Computed values

- BiIn₃O₆ (R3): HSE06@PBE calculated smallest direct gap 3.356 eV
- Co₃Pt₂Cu₃ (P4mm), under +1.8% shear between [001] and [110]: EAM (force field) E_strain 1.000 meV/atom, shear stress τ 1.502 GPa
- LiCuZr₄Sb₆ (I-42m), under uniaxial strain of -2% in the [110] direction: DFT-PBEsol mean transverse normal strain 0.732 %
- Ni₂InSb (Fm-3m), at 2 GPa: DFT-PBEsol V/N 15.4 Å³/atom
- TiMn₄Al₈ (I4/mmm): MACE-MPA-0 (machine-learned potential) polycrystalline shear modulus in the Voigt-Reuss-Hill approximation 71.70 GPa, E_VRH 173.2 GPa, elastic tensor component C11 241.6 GPa, elastic tensor component C12 28.95 GPa, elastic tensor component C13 43.56 GPa, elastic tensor component C33 177.7 GPa
- In₃GaTe₂Se₂ (P3m1), under uniaxial strain of +0.8% in the [11-20] direction: PBE+D3(BJ) lattice constant a 4.121 Å, c lattice constant 16.89 Å, volumetric mass density 5.503 g/cc, average nearest-neighbor distance ⟨dNN⟩ 2.709 Å, shortest Se–neighbor distance in the first coordination shell 2.584 Å, longest Se–X distance (X = first-shell neighbor) 2.684 Å
- Na₂HgFeF₇ (Ima2): PBE+U lattice constant a 11.05 Å, cell length b 7.775 Å, c lattice constant 7.917 Å
- Nb2W2S7Se (Pm), -1.2% uniaxial strain along [100]: GFN1-xTB (tight binding) (remark: doubtful: this method may have relaxed the cell to another structure than the given one) V/N 16.6 Å³/atom
- La₂TaNbO₈ (C2), lattice fixed to that of Y₂TaNbO₈: DFT-r2SCAN average nearest-neighbor distance ⟨dNN⟩ 1.952 Å, mean bond length between the La site and its 8 nearest neighbours 2.397 Å
- TiSSe, freestanding sheet: DFT-PBEsol work function φ 5.43 eV
- ordered Cd₀.₅Zn₀.₅Te (P3m1), -2.4% biaxial (0001) strain at constant perpendicular cell length: PET-OMat-S (machine-learned potential) lowest optical-branch frequency at the BZ center (negative for an imaginary mode) 32.25 cm-1
- titanium tribromide (TiBr₃), freestanding sheet, -1.5% in-plane biaxial strain: DFT-PBEsol net magnetic moment μ 0.25 μ_B/atom
- Li₄ZnCd₃As₄ (P-43m): DFT-HSE06 calculated band gap Eg 0.77 eV
- ordered Si₁.₅Ge₀.₅C (Imm2), under uniaxial strain of +0.8% in the [100] direction: DFT (LDA) density of electronic states g(E) within roughly 0.2 eV on either side of the Fermi level 0.129 states/eV per atom
- B5NP4 (Cm), -3% uniaxial strain along [010]: DFT-PBEsol longest P–X distance (X = first-shell neighbor) 1.997 Å, mean transverse normal strain 0.363 %
- trirutile magnesium tantalate, at 12 GPa: DFT-PBEsol lowest optical-branch frequency at the BZ center (negative for an imaginary mode) 39.64 cm-1, ⟨ε∞⟩ 5.174, directionally averaged long-wavelength refractive index 2.275, birefringence (ne − no) 0.111; vs experiment: MgTa2O6 (P42/mnm) at ambient pressure: refractive index = 2.07 (in the basal plane, direct focusing in a polarizing microscope)
- silicon carbide (SiC) (P6₃/mmc): DFT-PBEsol density of electronic states g(E) within roughly 0.2 eV on either side of the Fermi level 0.113 states/eV per atom, ΔE relative to R3m 707.4 meV/atom
- scheelite lanthanum niobate, at 5 GPa: DFT-r2SCAN V/N 13.6 Å³/atom; vs experiment: LaNbO4 (C2/c) at ambient pressure: volume = 13.95 Å³/atom (diffraction)
- AgInI₂, freestanding sheet: LAK ionization energy 5.69 eV
- Ga₂AlP₃ (I-4m2), -2.4% biaxial (001) strain at constant perpendicular cell length: DFT-PBE lowest optical-branch frequency at the BZ center (negative for an imaginary mode) 93.96 cm-1
- CuZn₅Te₆ (P3m1): DFT-PBEsol V/N 28.2 Å³/atom
- Lu₂Ge₂O₅ (P-3m1): PET-MAD-S 1.6 (machine-learned potential) V/N 15.9 Å³/atom
- SnWO₅ (Cm), +0.75% isotropic strain within the (001) plane: DFT-r2SCAN E_strain 0.930 meV/atom, average in-plane normal stress (+ tensile, − compressive) 1.742 GPa
- InSb3Se2Te4 (Pm): DFT-PBE (remark: doubtful: it includes the strain energy of another functional's geometry) formation energy per atom -0.18 eV atom⁻¹
- CdMnS₂ (Cm), under uniaxial strain of +0.8% in the [100] direction: DFT-PBEsol longest Cd–X distance (X = first-shell neighbor) 2.541 Å, mean transverse normal strain -0.299 %
- Mg3ZnO4 (R-3m): MACE-MPA-0 (machine-learned potential) polycrystalline shear modulus in the Voigt-Reuss-Hill approximation 90.61 GPa, E_VRH 227.2 GPa, elastic tensor component C11 298.0 GPa, elastic tensor component C12 88.49 GPa, elastic tensor component C13 74.30 GPa, elastic tensor component C33 313.4 GPa
- GST124 (GeSb₂Te₄) (I-4m2), at 1 GPa: MACE-MPA-0 (machine-learned potential) V/N 31.3 Å³/atom
- ordered InTe₀.₇₅S₀.₂₅ (Cmmm): DFT-PBE lattice constant a 7.116 Å, cell length b 12.11 Å, c lattice constant 11.95 Å, volumetric mass density 5.640 g/cc, average nearest-neighbor distance ⟨dNN⟩ 2.945 Å
- ordered Cs₀.₂K₀.₈ (C2/m): PET-OMAD-S (machine-learned potential) (remark: without LO-TO splitting) highest-frequency Γ mode without LO–TO splitting 92 cm-1
- ordered Sn₀.₅Si₀.₅O₂ (F-43m): GW (G0W0 from LDA) calculated smallest direct gap 6.149 eV
- Hg₃PO₄Cl (P2₁3): DFT-PBE calculated smallest direct gap 2.885 eV
- B₃PSb₂ (P3m1): DFT (LDA) harmonic average of the effective mass of holes over crystal directions 0.242 mₑ